First-principles data

* Cs2Ba2O3 (P21/c, No. 14): r2SCAN+rVV10 average volume per atom 27.0 Å³ per atom
* ordered VW0.5Mo0.5 (F-43m, No. 216): r²SCAN average volume per atom 14.5 Å³ per atom
* Sb2AsSe2 (C2/m, No. 12): r²SCAN average volume per atom 27.7 Å³ per atom
* CrCoIr2 (Pmmn, No. 59): PBEsol average volume per atom 12.3 Å³ per atom
* ordered LiMg0.5Zn0.5N (I-42d, No. 122): r²SCAN average volume per atom 9.9 Å³ per atom
* Li3HgN (Pm-3m, No. 221): r²SCAN average volume per atom 13.2 Å³ per atom
* δ-Cr: r²SCAN average volume per atom 11.5 Å³ per atom; vs experiment: Cr (Im-3m): volume 11.99 Å³/atom (diffraction)
* NbNiAl (Imma, No. 74): r²SCAN average volume per atom 14.0 Å³ per atom
* Mg4MnTe4Se (Cm): HSE06 average volume per atom 31.9 Å³ per atom
* Ruddlesden–Popper Ba3Zr2O7: HSE06 average volume per atom 15.9 Å³ per atom
* CuCrO2 (P63/mmc): r2SCAN+U average volume per atom 10.9 Å³ per atom; vs experiment: volume 10.92 Å³/atom (diffraction)
* Mn3RhAs4 (P2/m, No. 10): r²SCAN average volume per atom 17.3 Å³ per atom
* Y3Ru (Pnma, No. 62): r²SCAN average volume per atom 26.9 Å³ per atom
* Ti2AlC MAX phase (P63/mmc): r²SCAN average volume per atom 13.9 Å³ per atom
* Cd2MnTe3 (P3m1, No. 156): r2SCAN+rVV10 average volume per atom 33.4 Å³ per atom
* Sc2Cr2TiO8 (C2/m, No. 12): r²SCAN average volume per atom 10.8 Å³ per atom
* ordered CoGa0.5Al0.5 (P4/mmm, No. 123): r²SCAN average volume per atom 11.5 Å³ per atom
* K2Se3 (Cmc21, No. 36): r²SCAN average volume per atom 31.0 Å³ per atom; vs experiment: volume 30.89 Å³/atom (diffraction)
* SrPdSn3 (I4mm, No. 107): r2SCAN+rVV10 average volume per atom 25.9 Å³ per atom; vs experiment: volume 25.77 Å³/atom (diffraction)
* Li3FeO3 (Pnma, No. 62): r2SCAN+U average volume per atom 9.9 Å³ per atom
* HfFe3Co8Ga4 (R-3m, No. 166): r²SCAN average volume per atom 11.9 Å³ per atom
* CdGaAlTe4 (I-4, No. 82): r²SCAN average volume per atom 32.9 Å³ per atom
* FeB-type MnB: r²SCAN average volume per atom 8.3 Å³ per atom; vs experiment: volume 8.58 Å³/atom (diffraction)
* Al2SnGeS6 (Fdd2): r2SCAN+rVV10 average volume per atom 23.4 Å³ per atom
* BaNi4O8 (R-3m, No. 166): r2SCAN+U average volume per atom 13.7 Å³ per atom
* Cu2NiSiO5 (C2/m, No. 12): r2SCANh average volume per atom 11.2 Å³ per atom
* Sc2OsAu (Fm-3m, No. 225): r²SCAN average volume per atom 17.7 Å³ per atom
* Mn4Co3 (I4/mmm): r²SCAN average volume per atom 11.9 Å³ per atom
* Ni4AlGe3 (R3, No. 146): r²SCAN average volume per atom 12.4 Å³ per atom
* CdGaSbTe (R3m, No. 160): r2SCAN+rVV10 average volume per atom 31.3 Å³ per atom
* Li2MnH4 (Cmmm): r²SCAN average volume per atom 9.7 Å³ per atom
* Sc2SiTe (R-3m): r²SCAN average volume per atom 23.2 Å³ per atom